{"formula": "NbC", "sg": "P63/mmc, #194", "case": "fixed NbN cell", "xc": "TPSS", "electronic DOS in a window of about ±0.2 eV centered on the Fermi energy [states/eV per atom]": 0.707, "mean Fermi speed [10⁵ m/s]": 4.099}
{"formula": "NbSiC2", "sg": "P63mc", "case": "on the lattice of TiSiC2", "xc": "r2SCAN", "electronic DOS in a window of about ±0.2 eV centered on the Fermi energy [states/eV per atom]": 0.335}
{"formula": "PbSnSbH", "sg": "Amm2, #38", "xc": "SCAN", "electronic DOS in a window of about ±0.2 eV centered on the Fermi energy [states/eV per atom]": 0.379, "mean Fermi speed [10⁵ m/s]": 10.71}
{"formula": "ZnB2CSi", "sg": "Pmn21, #31", "case": "at a pressure of 3 GPa", "xc": "LDA", "electronic DOS in a window of about ±0.2 eV centered on the Fermi energy [states/eV per atom]": 0.130}
{"formula": "MnCoAs", "sg": "P4/nmm, #129", "xc": "PBE", "remark": "doubtful", "electronic DOS in a window of about ±0.2 eV centered on the Fermi energy [states/eV per atom]": 0.326, "spin polarization near EF [%]": -17.72}
{"formula": "NiPt3GeSi3", "sg": "Pm, #6", "case": "(010)-plane biaxial strain: -3.6%", "xc": "PBEsol", "electronic DOS in a window of about ±0.2 eV centered on the Fermi energy [states/eV per atom]": 0.292}
{"formula": "NbNi4", "sg": "I4/m, #87", "xc": "PBE", "electronic DOS in a window of about ±0.2 eV centered on the Fermi energy [states/eV per atom]": 1.105}
{"formula": "delta′-NbN", "sg": "P63/mmc, #194", "measured": "NbN (hexagonal epsilon-NbN, P63/mmc): Poisson's ratio = 0.272 (ceramic, 300 K, ultrasonic interferometry), longitudinal speed of sound = 8.77 km/s (ceramic, 300 K, ultrasonic interferometry); NbN (phase not stated): shear modulus = 156 GPa (isotropic average); NbN (ε, hexagonal, P63/mmc): Young's modulus = 480 GPa", "xc": "PBE", "electronic DOS in a window of about ±0.2 eV centered on the Fermi energy [states/eV per atom]": 0.317, "arithmetic mean of the Voigt and Reuss shear moduli [GPa]": 180.8, "E_Hill [GPa]": 453.1, "E − E(WC-type) [meV per atom]": 153.9, "Hill-averaged Poisson ratio": 0.253, "polycrystalline longitudinal elastic wave velocity vl [km/s]": 8.205}
{"formula": "HfWN2", "sg": "P-3m1, #164", "case": "(10-10)-plane biaxial strain: +1%", "xc": "PBEsol", "electronic DOS in a window of about ±0.2 eV centered on the Fermi energy [states/eV per atom]": 0.210, "mean Fermi speed [10⁵ m/s]": 4.233, "ΔE vs. the undeformed cell [meV per atom]": 4.252, "mean in-plane stress σ∥ (positive = tensile) [GPa]": 6.528}
{"formula": "AuCdSn2", "sg": "P-3m1", "xc": "PBEsol", "electronic DOS in a window of about ±0.2 eV centered on the Fermi energy [states/eV per atom]": 0.371, "mean Fermi speed [10⁵ m/s]": 8.280}
{"formula": "Cu5FBr4", "sg": "I4/mmm", "xc": "WC", "electronic DOS in a window of about ±0.2 eV centered on the Fermi energy [states/eV per atom]": 0.058}
{"formula": "HfZr2TiN4", "sg": "Pmm2, #25", "xc": "LDA", "electronic DOS in a window of about ±0.2 eV centered on the Fermi energy [states/eV per atom]": 0.357}
{"formula": "TaNbS3Se", "sg": "P3m1, #156", "xc": "LDA (VWN)", "electronic DOS in a window of about ±0.2 eV centered on the Fermi energy [states/eV per atom]": 0.862}
{"formula": "TaNbV2N4", "sg": "Pmm2, #25", "case": "(001)-plane biaxial strain: +1%", "xc": "PBEsol", "remark": "doubtful", "electronic DOS in a window of about ±0.2 eV centered on the Fermi energy [states/eV per atom]": 0.115}
{"formula": "rutile PdO2", "case": "at a pressure of 2 GPa", "xc": "PW91", "electronic DOS in a window of about ±0.2 eV centered on the Fermi energy [states/eV per atom]": 0.854}
{"formula": "SnGe3", "sg": "R3m, #160", "xc": "r2SCAN", "electronic DOS in a window of about ±0.2 eV centered on the Fermi energy [states/eV per atom]": 0.036}